Calculated properties

Compound; Symmetry; Case; Theory; Remark; Result; expt.
CaZnP; C2/m; (001) surface, 12.5 Å film; HSE; -; surface energy γ 0.5 J m⁻²; -
ZrTi2Se6; -; sheet; r2SCAN+D3(BJ); -; conduction band minimum below the vacuum level 5.4 eV; -
Ta2V2Cr3W5Mo4; I-42m, #121; -; optPBE-vdW; doubtful: it includes the strain energy of another functional's geometry; mixing enthalpy with respect to P-4m2 TaVW4Mo2 and P-4m2 TaVCr4Mo2 38.57 meV atom⁻¹; -
(10-10) MgYZn surface; P-62m, #189; 6.4 Å film; vdW-DF-cx; -; E_vac − EF 2.4 eV; -
(100) K2CdSnS4 surface; I-4, #82; 10.9 Å film; HSE; -; "average nearest-neighbor distance ⟨dNN⟩ 2.605 Å; distance between the top and bottom atomic planes of the slab 9.746 Å; closest atom–atom distance 2.316 Å"; -
CaCo2Ga3; Cmcm; Li substituting for Ga (9-fold site), 1 in 12; SevenNet-0 (machine-learned potential); -; ΔE_sub 0.7 eV; -
Ba2Pd4Sn3Bi; C222, #21; Pb_Sn defect (5-fold site), 1 in 9; GGA-PBEsol; -; "a 6.795 Å; b-axis length 6.809 Å; lattice constant c 10.56 Å; average bond length at the dopant site (5 nearest neighbors) 2.818 Å; per-atom volume change ΔV/V0 0.607 %"; -
(001) K2NiF4-type potassium tetrafluorozincate surface; -; 13.0 Å film; r2SCAN+D3(BJ); -; surface energy γ 0.3 J m⁻²; -
Ge3Si3N8; P-6, #174; neutral Si_i defect, 28-atom cell; r²SCAN; -; maximum displacement of a host atom from its unrelaxed position 2.797 Å; -
(0001) BaMg3 surface; P63/mmc, #194; 10.7 Å film; SevenNet-0 (machine-learned potential); -; surface energy γ 0.4 J m⁻²; -
Pt5Cu6Zn; Immm, #71; -; GGA-PBEsol; -; E_form -0.2 eV per atom; -
Mg2Cd3Te5; Cm, #8; Sb_Cd defect (site 1 of 3), 1 in 9; r2SCAN50; -; "computed widest DOS gap near the Fermi level EF 3.671 eV; computed energy gap between occupied and unoccupied states 3.671 eV; total spin moment per cell 1 μ_B; maximum atom-resolved spin moment 0.541 μ_B"; Cd0.6Mg0.4Te (alloy, F-43m): band gap = 2.35 eV (film, 5 K)